Calculated properties

PBE gives PtCu (space group C2) a calculated band-gap energy of 0.0 eV.

LDA gives TaSbO5 (space group Pmmm) a calculated band-gap energy of 0.6 eV.

LDA gives PbSnAs2 (space group R3m) (remark: doubtful: the gap is so narrow that the bands may be crossed or inverted) a calculated band-gap energy of 0.0 eV.

GW (G₀W₀@PBE) gives Cu2O (space group Pn-3m) (+2% uniaxial strain along [111]) a calculated band-gap energy of 1.0 eV. Measurements on unstrained Cu2O (Pn-3m) find a band gap of 2.2 eV (0 K).

LDA gives Re3B (space group Cmcm) (at 15 GPa) a calculated band-gap energy of 0.0 eV. Measurements on Re3B (Cmcm) at ambient pressure find a band gap of 0 eV (a metal, no gap).

r2SCAN predicts that HfZrO4 (space group Pc) (+1% biaxial strain in the (001) plane) has a calculated band-gap energy of 4.4 eV.

HSE06 predicts that SnBiSbSe4 (space group R3m) has a calculated band-gap energy of 0.4 eV.

HSE06 gives zinc-blende SiGe (space group F-43m) (+2.4% biaxial strain in the (110) plane) a calculated band-gap energy of 1.0 eV. As measured, Si0.5Ge0.5 (alloy, amorphous) has an optical gap of 1.45 eV (film, hydrogenated a-Si,Ge:H, about 50 at.% Ge, glow discharge, Tauc plot).